First-principles data

Compound; Symmetry; Theory; Remark; net magnetization [Bohr magnetons per atom]; experiment
Si₂(CN₂)N₂; Aea2; r2SCAN+rVV10; -; 0.00; -
Sr₂CrCl₆ (strontium chromium chloride); C2; r2SCAN+U; the magnetic order is undecided; 0.44; -
La₂GeAs; Cmcm; r2SCAN; -; 0.00; -
NaCuSe (sodium copper selenide); P6₃/mmc; HSE06+D3; -; 0.00; -
ScTiN₂ (scandium titanium nitride); R-3m; PBE; -; 0.00; -
V₃AuN (vanadium gold nitride); Pm-3m; PBEsol; -; 0.00; -
ScVFe₄Si₄ (scandium vanadium iron silicide); Pmc2₁; r2SCAN; -; 0.00; -
LuCr2Ga4; I4/mmm; r2SCAN; -; 0.00; -
Rb2MoF6; I4/mmm; r2SCAN+U; the magnetic order is undecided; 0.22; -
Mg₂Co₂O(OH)₇; Pm; r2SCAN; the magnetic order is undecided; 0.16; -
GdTaNb₃C₅ (gadolinium tantalum niobium carbide); R3m; r2SCAN; -; 0.70; -
CsGaGe2Te6; P1; HSEsol; -; 0.00; -
GdPdSi (gadolinium palladium silicide); P-6m2; r2SCAN; -; 0.00; -
KCaSb (potassium calcium antimonide); F-43m; r2SCAN; -; 0.00; -
spinel CuFeCr₄S₈; -; PBE; -; 0.50; Fe0.5Cu0.5Cr2S4 (alloy, F-43m): saturation moment per atom 0.4571 μB (4 K, SQUID magnetometry)
potassium pyrovanadate; C2/m; r2SCAN; -; 0.00; -
BaSrBr₂F₂; P4mm; r2SCAN; -; 0.00; -
Li₂MgBr₄ (lithium magnesium bromide); Cmmm; r2SCAN; -; 0.00; -
BaSc₂F₈ (barium scandium fluoride); Cmmm; r2SCAN+rVV10; -; 0.00; -
strontium lithium hydride; P-3m1; r2SCAN; -; 0.00; -
PbMnO3; P63mc; r2SCAN; -; 0.00; -
Cs4CaCr3Cl12; Im-3; r2SCAN; -; 0.60; -
BaLa₂Cl₈ (barium lanthanum chloride); C2/m; r2SCAN; -; 0.00; -
lithium hexafluoroplumbate; P-31m; HSE06; -; 0.00; -
La₃SbSe₃; P222₁; HSEsol; -; 0.00; -
zinc-blende ZnSe; F-43m; HSE06; -; 0.00; -
GdAgPb₆ intermetallic; Fm-3m; r2SCAN; -; 0.00; -
Cr₂O₃F; Pmc2₁; r2SCAN+U; -; 0.83; -
BiO(N₃); P4/nmm; r2SCANh; -; 0.00; -
Ag₂Ga₃Cl₁₃ (silver gallium chloride); P1; r2SCAN+rVV10; -; 0.00; -
LiYCoN₂ (lithium yttrium cobalt nitride); P2₁/c; r2SCAN; -; 0.00; -
tsumoite (bismuth monotelluride); -; PBE; -; 0.00; -